First-principles data

[SG4] Ti3Al in Pm-3n: cell volume per atom = 16 Å3/atom; vs observed: Ti3Al (P63/mmc): volume = 16.72 Å³/atom (300 K, diffraction)
[DFT (r2SCAN)] Ti3Co3NiPtAl2 in Cm, -3.6% uniaxial deformation along [010], cell otherwise fixed: magnetization M = 0.4 Bohr magnetons per atom
[DFT (PBEsol)] Na2SnCl4I2 in I4/mmm (remark: doubtful): hole eff. mass (directional harmonic avg.) = 1.235 m₀
[hybrid DFT (HSE06)] Zr5Al2B3 in R-3m, lattice fixed to that of Zr5Al2C3: mean density of states in a window of roughly ±0.2 eV centred on EF = 0.491 states/eV per atom